First-principles data

Formula	System	Functional	Cell volume per atom [Å^3/atom]	measured
ZB GaAs	(001) plane strained biaxially by +0.75%	GFN1-xTB (tight binding)	24.3	unstrained GaAs (F-43m): volume = 22.59 Å³/atom (diffraction)